- KSTl [P3m1]: PBEsol (remark: without LO-TO splitting) top zone-centre optical mode 218 cm^-1
- AlGa₂InS₄Se₂ [P1], +0.8% uniaxial deformation along [010]: r2SCAN total energy per atom referenced to zero strain 0.220 meV per atom, uniaxial stress σ (positive in tension) 0.371 GPa
- Ag₂Ga₂MgSr [P3̄m1]: r2SCAN phonon contribution to the basal-plane electrical resistivity at 300 K 11.10 μΩ-cm, c-axis electron-phonon resistivity at 300 K 84.95 μΩ-cm, electron-phonon coupling constant λ 0.427, electron MFP at 300 K 9.597 nm
- Nb2MnRu [Fm-3m]: HSE06 calculated bandgap energy 0.00 eV
- zircon-type LuO₄P [I4₁/amd], external pressure of 4 GPa: r2SCAN atomic volume 11.2 Å³ per atom; vs experiment: LuO4P (I41/amd) at ambient pressure: volume 11.45 Å³/atom (diffraction)
- C₂Nb₄SSeTe₂ [Cm]: HSE06+D3(BJ) atomic volume 16.7 Å³ per atom
- TaPt2 [Cmcm], -0.75% uniaxial strain along [100]: optB88-vdW electronic DOS in a window of about ±0.2 eV centered on the Fermi energy 0.424 states/eV per atom, total energy per atom referenced to zero strain 2.163 meV per atom, uniaxial stress σ (positive in tension) -2.918 GPa
- As₂Cl₃F₅Rb₂ [P1]: WC calculated bandgap energy 4.30 eV
- AgI [P-3m1]: HSE06+D3 calculated lowest direct bandgap 2.647 eV; vs experiment: AgI (wurtzite, P63mc): band gap 2.8 eV (300 K)
- Au₃Hf₂Rh [P4mm], -0.5% uniaxial deformation along [110]: r2SCAN electronic DOS in a window of about ±0.2 eV centered on the Fermi energy 0.416 states/eV per atom, total energy per atom referenced to zero strain 0.382 meV per atom, uniaxial stress σ (positive in tension) -1.288 GPa
- I₂LiO₄Sb₃ [Amm2]: SevenNet-l3i5+D3(BJ) (machine-learned potential) atomic volume 18.9 Å³ per atom
- ordered Ge₀.₇₅Si₀.₂₅O₂ [R3̄]: rigid-ion Morse (force field) atomic volume 8.7 Å³ per atom